{"formula": "Al3VO6", "sg": "R-3", "xc": "SevenNet-l3i5 (machine-learned potential)", "Hill shear modulus [GPa]": 103.9, "VRH-averaged elastic modulus E [GPa]": 269.9, "c11 [GPa]": 383.3, "c12 [GPa]": 174.4, "c13 [GPa]": 132.3, "c33 [GPa]": 374.9}
{"formula": "CsRbCu₂O₄", "sg": "Amm2, orthorhombic", "xc": "SevenNet-0 (machine-learned potential)", "Hill shear modulus [GPa]": 9.57, "VRH-averaged elastic modulus E [GPa]": 25.85, "polycrystalline Poisson's ratio ν (Hill average)": 0.350, "polycrystalline longitudinal elastic wave velocity vl [km s⁻¹]": 3.259, "speed of sound (shear waves, polycrystal) [km s⁻¹]": 1.564, "ΘD (elastic) [K]": 187.6}
{"formula": "Fe₂Co₃Ni₃", "sg": "P-4m2, tetragonal", "xc": "EAM (force field)", "Hill shear modulus [GPa]": 60.31, "VRH-averaged elastic modulus E [GPa]": 160.7, "c11 [GPa]": 193.2, "c12 [GPa]": 143.6, "c13 [GPa]": 143.1, "c33 [GPa]": 193.0}
{"formula": "InGaScAlO₆", "sg": "Cm, monoclinic", "xc": "MACE-MPA-0 (machine-learned potential)", "Hill shear modulus [GPa]": 50.78, "VRH-averaged elastic modulus E [GPa]": 135.3, "highest Γ-point phonon frequency of the simulation cell [cm-1]": 717.4, "polycrystalline Poisson's ratio ν (Hill average)": 0.332, "polycrystalline longitudinal elastic wave velocity vl [km s⁻¹]": 6.364, "speed of sound (shear waves, polycrystal) [km s⁻¹]": 3.189}
{"formula": "In₄As₂PSb", "sg": "P-42m, tetragonal", "xc": "r²SCAN", "Hill shear modulus [GPa]": 26.95, "VRH-averaged elastic modulus E [GPa]": 69.35, "In₄P₃Sb–In₄As₃Sb mixing energy (P-43m endmembers as reference) [meV atom⁻¹]": 2.393, "polycrystalline Poisson's ratio ν (Hill average)": 0.286, "estimated Vickers hardness (empirical correlation) [GPa]": 4.070, "polycrystalline longitudinal elastic wave velocity vl [km s⁻¹]": 4.091}
{"formula": "CsGeBrCl₂", "sg": "Cm, monoclinic", "xc": "PET-OMat-S (machine-learned potential)", "Hill shear modulus [GPa]": 5.13, "VRH-averaged elastic modulus E [GPa]": 12.84, "highest Γ-point phonon frequency of the simulation cell [cm-1]": 238.1, "CsGeCl₃–CsGeBr₃ mixing energy (R3m endmembers as reference) [meV atom⁻¹]": 1.119, "polycrystalline Poisson's ratio ν (Hill average)": 0.252, "polycrystalline longitudinal elastic wave velocity vl [km s⁻¹]": 2.162}
{"formula": "Y₃CdGaS₇", "sg": "P6₃, hexagonal", "xc": "PET-MAD-S 1.6 (machine-learned potential)", "Hill shear modulus [GPa]": 33.91, "VRH-averaged elastic modulus E [GPa]": 84.80, "c11 [GPa]": 96.46, "c12 [GPa]": 29.77, "c13 [GPa]": 39.32, "c33 [GPa]": 100.8}
{"formula": "Ga2Al2P3As", "sg": "Pmm2", "xc": "GFN1-xTB (tight binding)", "Hill shear modulus [GPa]": 34.64, "VRH-averaged elastic modulus E [GPa]": 87.47}
{"formula": "Y₂Sc₄AlInN₈", "sg": "Fmmm, orthorhombic", "xc": "MACE-MPA-0 (machine-learned potential)", "Hill shear modulus [GPa]": 118.8, "VRH-averaged elastic modulus E [GPa]": 292.7, "highest Γ-point phonon frequency of the simulation cell [cm-1]": 609.2, "YSc₂AlN₄–YSc₂InN₄ mixing energy (Pmmm endmembers as reference) [meV atom⁻¹]": -2.356}
{"formula": "Ti₄N₄Cl₃Br", "sg": "Fmm2, orthorhombic", "xc": "PBE+D3(BJ)", "Hill shear modulus [GPa]": 34.23, "VRH-averaged elastic modulus E [GPa]": 82.34, "polycrystalline Poisson's ratio ν (Hill average)": 0.203}
{"formula": "RuIr3", "sg": "Pm-3m", "xc": "PET-OMAD-S (machine-learned potential)", "Hill shear modulus [GPa]": 263.2, "VRH-averaged elastic modulus E [GPa]": 639.2, "mixing enthalpy (reference states: Ir and Ru, both in space group Fm-3m) [meV atom⁻¹]": -45.67, "polycrystalline Poisson's ratio ν (Hill average)": 0.214, "polycrystalline longitudinal elastic wave velocity vl [km s⁻¹]": 5.972, "speed of sound (shear waves, polycrystal) [km s⁻¹]": 3.601}
{"formula": "HfZr₂Ni₃Al₃", "sg": "Amm2, orthorhombic", "xc": "SevenNet-l3i5 (machine-learned potential)", "Hill shear modulus [GPa]": 22.69, "VRH-averaged elastic modulus E [GPa]": 64.59}
{"formula": "phosphorus triiodide", "sg": "R-3, rhombohedral", "xc": "PET-OMAD-S+D3(BJ) (machine-learned potential)", "Hill shear modulus [GPa]": 15.46, "VRH-averaged elastic modulus E [GPa]": 37.58, "c11 [GPa]": 53.32, "c12 [GPa]": 10.85, "c13 [GPa]": 9.61, "c33 [GPa]": 35.05}
{"formula": "Al₆P₂Sb₃As", "sg": "Cm, monoclinic", "xc": "PET-OMAD-S (machine-learned potential)", "Hill shear modulus [GPa]": 32.57, "VRH-averaged elastic modulus E [GPa]": 83.08, "highest Γ-point phonon frequency of the simulation cell [cm-1]": 408.2, "Al₃PAs₂–Al₃PSb₂ mixing energy (Cm endmembers as reference) [meV atom⁻¹]": 7.091, "polycrystalline Poisson's ratio ν (Hill average)": 0.276, "estimated Vickers hardness (empirical correlation) [GPa]": 4.918}
{"formula": "SnGeSi4O12", "sg": "C2", "xc": "rigid-ion Morse (force field)", "Hill shear modulus [GPa]": 22.03, "VRH-averaged elastic modulus E [GPa]": 51.75, "highest Γ-point phonon frequency of the simulation cell [cm-1]": 1063, "polycrystalline Poisson's ratio ν (Hill average)": 0.174, "polycrystalline longitudinal elastic wave velocity vl [km s⁻¹]": 4.157, "speed of sound (shear waves, polycrystal) [km s⁻¹]": 2.611}
{"formula": "Sn₂SiGe₃N₈", "sg": "Pm, monoclinic", "xc": "GGA-PBEsol", "Hill shear modulus [GPa]": 57.26, "VRH-averaged elastic modulus E [GPa]": 153.5, "highest Γ-point phonon frequency of the simulation cell [cm-1]": 930.1, "Si₃Ge₃N₈–Sn₃Ge₃N₈ mixing energy (Pm endmembers as reference) [meV atom⁻¹]": 12.97}
{"formula": "B₂AsN", "sg": "P-4m2, tetragonal", "xc": "r²SCAN", "Hill shear modulus [GPa]": 183.1, "VRH-averaged elastic modulus E [GPa]": 424.0, "BAs–BN mixing energy (F-43m endmembers as reference) [meV atom⁻¹]": 757.6, "polycrystalline Poisson's ratio ν (Hill average)": 0.158, "polycrystalline longitudinal elastic wave velocity vl [km s⁻¹]": 9.693, "speed of sound (shear waves, polycrystal) [km s⁻¹]": 6.180}
{"formula": "silver indium telluride", "sg": "I-42d, tetragonal", "xc": "PET-OMat-S (machine-learned potential)", "Hill shear modulus [GPa]": 12.45, "VRH-averaged elastic modulus E [GPa]": 33.46, "c11 [GPa]": 45.59, "c12 [GPa]": 31.39, "c13 [GPa]": 30.72, "c33 [GPa]": 44.45}
{"formula": "SnSi₃C₄", "sg": "P-43m, cubic", "xc": "MACE-MPA-0+D3(BJ) (machine-learned potential)", "Hill shear modulus [GPa]": 114.9, "VRH-averaged elastic modulus E [GPa]": 285.5, "highest Γ-point phonon frequency of the simulation cell [cm-1]": 807.0, "SiC–SnC mixing energy (F-43m endmembers as reference) [meV atom⁻¹]": 83.30, "polycrystalline Poisson's ratio ν (Hill average)": 0.242, "estimated Vickers hardness (empirical correlation) [GPa]": 17.36}
{"formula": "Mg4Sn2SiGeN8", "sg": "P1", "xc": "PET-OMat-S (machine-learned potential)", "Hill shear modulus [GPa]": 74.59, "VRH-averaged elastic modulus E [GPa]": 188.7, "highest Γ-point phonon frequency of the simulation cell [cm-1]": 786.9, "Mg₂SnGeN₄–Mg₂SnSiN₄ mixing energy (Pc endmembers as reference) [meV atom⁻¹]": -0.383, "polycrystalline Poisson's ratio ν (Hill average)": 0.265, "polycrystalline longitudinal elastic wave velocity vl [km s⁻¹]": 7.263}
{"formula": "SnSi₂CGe₂", "sg": "P3m1, trigonal", "xc": "MACE-MPA-0 (machine-learned potential)", "Hill shear modulus [GPa]": 34.36, "VRH-averaged elastic modulus E [GPa]": 90.49, "c11 [GPa]": 138.1, "c12 [GPa]": 64.06, "c13 [GPa]": 48.53, "c33 [GPa]": 142.9}
{"formula": "FeCoNiAl", "sg": "P4mm, tetragonal", "xc": "PET-OMat-S (machine-learned potential)", "Hill shear modulus [GPa]": 57.77, "VRH-averaged elastic modulus E [GPa]": 154.7, "c11 [GPa]": 183.0, "c12 [GPa]": 149.0, "c13 [GPa]": 145.7, "c33 [GPa]": 194.6}
{"formula": "LaLuRh6B4", "sg": "P6/mmm", "xc": "SevenNet-0 (machine-learned potential)", "Hill shear modulus [GPa]": 65.48, "VRH-averaged elastic modulus E [GPa]": 177.1, "c11 [GPa]": 288.4, "c12 [GPa]": 154.3, "c13 [GPa]": 162.5, "c33 [GPa]": 259.8}
{"formula": "rock-salt PbTe", "sg": "Fm-3m", "xc": "GGA-PBE", "Hill shear modulus [GPa]": 24.08, "VRH-averaged elastic modulus E [GPa]": 59.75, "c11 [GPa]": 104.6, "c12 [GPa]": 5.31, "c44 [GPa]": 14.15, "polycrystalline Poisson's ratio ν (Hill average)": 0.241, "measured": "shear modulus = 21.1 GPa (rock salt, ultrasonic sound velocity), Young's modulus = 56.9 GPa, C11 = 107.2 GPa (altaite, 298 K), C12 = 7 GPa (single crystal, 300 K), C44 = 13 GPa (altaite, 298 K), Poisson's ratio = 0.26"}